First-principles data

copper indium selenide (CuInSe₂) (R3m, No. 160) was studied in PBE, where its cell volume per atom equals 25.4 Å³/atom. As measured, CuInSe2 (I-42d) has a volume of 24.30 Å³/atom (293 K, diffraction).
Within PBEsol, a (110) slab of AlZnMn₂ (P4/mmm, No. 123) (5.7-Å-thick slab) is found to have an average nearest-neighbor distance of 2.559 Å, a separation of the film's two opposite outermost atomic planes of 4.045 Å and a smallest interatomic separation of 2.539 Å.
A (110) slab of zinc tin antimonide (ZnSnSb₂) (I-42d, No. 122) (8.9-Å-thick slab) was studied in optB88-vdW (remark: doubtful: it includes the strain energy of another functional's geometry), where its surface formation energy equals 0.59 J m⁻².
Within PBEsol, a neutral Mo vacancy (site 1 of 2) in Mo₂Ta₂SSe₇ (P3m1, No. 156) (supercell of 36 atoms) is found to have an average DOS within approximately ±0.4 eV of the Fermi level of 0.620 states/eV per atom.